{"compound": "monoclinic ThTlCsTe3", "space_group": "P2_1/m, monoclinic", "method": "r2SCAN+rVV10", "average volume per atom [Å^3/atom]": 41.3}
{"compound": "monoclinic magnesium tetraphosphide", "space_group": "P2_1/c, monoclinic", "method": "r²SCAN", "average volume per atom [Å^3/atom]": 19.7, "experiment": "volume 19.46 Å³/atom (diffraction)"}
{"compound": "orthorhombic PdRhTi4", "space_group": "Cmmm, orthorhombic", "method": "r²SCAN", "average volume per atom [Å^3/atom]": 15.6}
{"compound": "Na2Ni(CO3)(SO4)", "space_group": "P21/m", "method": "r2SCAN+U", "average volume per atom [Å^3/atom]": 12.6}
{"compound": "monoclinic Fe2La2Si2C", "space_group": "C2/m, monoclinic", "method": "r²SCAN", "average volume per atom [Å^3/atom]": 18.3}
{"compound": "tetragonal AgCuSrSi2", "space_group": "I-4m2, tetragonal", "method": "r²SCAN", "average volume per atom [Å^3/atom]": 18.8}
{"compound": "monoclinic NpPdBaS3", "space_group": "P2_1/m, monoclinic", "method": "r²SCAN", "average volume per atom [Å^3/atom]": 25.3}
{"compound": "monoclinic Al11MnCa", "space_group": "C2/m, monoclinic", "method": "r²SCAN", "average volume per atom [Å^3/atom]": 17.0}